r²SCAN run on L21 Cu2InTi, neutral Cu-on-Ti antisite defect, 32-atom cell, from the pure elements finished: energy of formation = 1.06 eV
HSE06 run on Al4BaSe7 (#7), neutral Se interstitial, 24-atom cell finished: calculated largest spacing between adjacent energy levels near the Fermi level = 2.658 eV, calculated highest occupied to lowest unoccupied eigenvalue gap = 2.658 eV
r²SCAN run on (11-20) AuLa2Si2Zn surface (#187), 4.3 Å film finished: D(E) averaged from about 0.2 eV below to about 0.2 eV above EF = 0.847 states/eV per atom
SCAN+rVV10 run on wurtzite manganese(II) selenide (remark: not the ground state) finished: maximum atom-resolved spin moment = 4.500 Bohr magnetons
r²SCAN run on MnNi2Sc2 (#12), substitutional Fe impurity at the Ni site, 1 in 12 finished: D(E) averaged from about 0.4 eV below to about 0.4 eV above EF = 0.722 states/eV per atom, spin polarization ratio near the Fermi energy = -2.14 %, total spin magnetic moment of the cell = 1.509 Bohr magnetons, maximum atom-resolved spin moment = 3.833 Bohr magnetons
HSE06 run on (001) Ca3RhSr surface (#2), 21.1 Å film finished: electron work function = 2.60 eV
r²SCAN run on terbium oxide chloride (#129) finished: formation energy per atom = -3.43 eV per atom; vs expt.: formation enthalpy -981.8 kJ/mol (powder, average of published experimental values)
HSE12s run on (100) TaW5 surface (#12), 4.8 Å film finished: calculated electronic band gap = 0.00 eV
PBEsol+D3 run on FH2ORb (#62), substitutional Br impurity at the F site, 1 in 8 (remark: doubtful: it includes the strain energy of another functional's geometry) finished: substitutional energy = 2.63 eV
r2SCAN+rVV10 run on Al2As5BGa2 (#160) finished: average volume per atom = 20.9 Å³/atom
r²SCAN run on (101) As2CsRh2 surface (#139), 7.7 Å film finished: surface energy per unit area = 0.86 J/m^2
EAM (force field) run on Co4Pd3Pt3Ni2 (P1) finished: G_VRH = 62.43 GPa, Young's modulus (Voigt–Reuss–Hill average) = 170.5 GPa, frequency of the highest optical mode at Γ in the computed cell = 265.7 cm-1, enthalpy of mixing ΔH_mix from the Cm end members Co2Pd3Ni and Co2Pt3Ni = 8.765 meV atom⁻¹, Poisson's ratio from the Hill-averaged bulk and shear moduli = 0.366, speed of sound (longitudinal, polycrystalline) = 4.682 km s⁻¹
HSE06 run on (0001) CrMgO3 surface (#148), 9.1 Å film finished: maximum atom-resolved spin moment = 1.946 Bohr magnetons
PBEsol run on I6In2NaY (#146), neutral I vacancy (site 1 of 2), 30-atom cell, from the pure elements finished: energy of formation = 3.22 eV
r²SCAN run on L12 Cu3Pd (#221), substitutional Sc impurity at the Pd site, 1 in 8 finished: substitutional energy = 0.01 eV
AM05 run on Co5Ni2, (001)-oriented film, about 11 Å thick ({210} on the underlying cubic axes) finished: electron work function = 3.91 eV